First-principles data

formula  symmetry  case  functional  remark  result  experiment
PbCd₂SeTe₂  Cm  -  SevenNet-0 (machine-learned potential)  doubtful: the cell is unstable against strain in DFT  B0 30 GPa  -
ordered PbS₀.₅Se₀.₅  R3̄m  -  DFT (PBE)  -  computed energy band gap 0.27 eV  PbS0.5Se0.5 (alloy, Fm-3m): band gap = 0.33 eV (300 K)
cubic PbTiO₃  -  -  TPSS  -  computed energy band gap 1.66 eV  -
Zr₂CSn MAX phase  -  +1.5% biaxial strain in the (0001) plane  DFT (PBE)  -  mean density of states in a window of roughly ±0.2 eV centred on EF 0.387 states/eV per atom  -
ordered Sn₀.₅Si₀.₅C  P3m1  P3m1 order with 38% unlike pairs  DFT (r2SCAN)  -  electron effective mass 0.38 mₑ  -
L12 Ni3Ge  Pm-3m  -  revPBE  doubtful  mean density of states in a window of roughly ±0.2 eV centred on EF 0.494 states/eV per atom  -
MgO  -  -2.4% uniaxial strain along [111], other dimensions held  DFT-LDA  -  average nearest-neighbour interatomic distance 2.064 Å; min. Mg–1NN distance 2.064 Å; first-shell Mg bond distance (max.) 2.064 Å  -
TiGe₃O₈  C2/m  on the lattice of SnGe3O8  rev-vdW-DF2  -  electron effective mass 1.07 mₑ  -
Sr₂ZrSnO₆  P4/mmm  -  DFT (PBEsol)  -  density ρ 5.806 g/cm3; average nearest-neighbour interatomic distance 2.212 Å; cell length a 5.781 Å; c-axis lattice parameter 4.117 Å; average distance from the Sr site to its 5 nearest neighbors 2.893 Å  -
InAlS3  Cm  -1% uniaxial strain along [010]  PBE+D3(BJ)  -  cell length a 6.313 Å; b 3.638 Å; c-axis lattice parameter 8.952 Å; density ρ 3.844 g/cm3; average nearest-neighbour interatomic distance 2.394 Å; min. In–1NN distance 2.460 Å  -
YTaO₄  P4̄m2  at 2 GPa  DFT-LDA  -  computed energy band gap 2.32 eV  YTaO4 (phase not stated): optical gap = 5.1 eV (undoped, absorption and luminescence spectra)
YAuIn  P6̄2m  -  PET-OMat-S (machine-learned potential)  -  cell volume per atom 23.2 Å3/atom  volume = 22.24 Å³/atom (diffraction)
wurtzite InSb  P63mc  -  DFT (r2SCAN)  -  stiffness matrix element C44 17.69 GPa; Poisson's ratio (Voigt–Reuss–Hill average) 0.283; hardness (Vickers, empirical estimate) 3.297 GPa; polycrystalline longitudinal sound velocity 3.598 km/s; isotropic aggregate VS 1.979 km/s; elastic Debye temperature θD 200.3 K  InSb (F-43m): Poisson's ratio = 0.298 (isotropic average of measured elastic constants), longitudinal speed of sound = 3.66 km/s (298 K), transverse speed of sound = 1.91 km/s (293 K), Debye temperature = 202 K; InSb (zincblende, F-43m): Knoop hardness = 223 kgf/mm² (300 K)
BiSbTe₃  -  2D sheet, +1.5% uniaxial strain in its plane, at right angles to a shortest lattice vector, other dimensions held  CHGNet 0.3.0 (machine-learned potential)  -  strain energy 0.348 meV atom⁻¹; 2D uniaxial stress σ (positive in tension) 0.216 N/m  -
MoReS₄  P6̄m2  -  LDA (VWN)  -  net magnetization 0.00 μB/atom  -
GeSSe  P2/m  -  r2SCAN+D3(BJ)  -  density ρ 4.760 g/cm3; average nearest-neighbour interatomic distance 2.458 Å; cell length a 6.038 Å; b 3.507 Å; c-axis lattice parameter 6.052 Å; conventional unit cell angle β 90.68 °  GeSSe (α): density = 4 g/cm³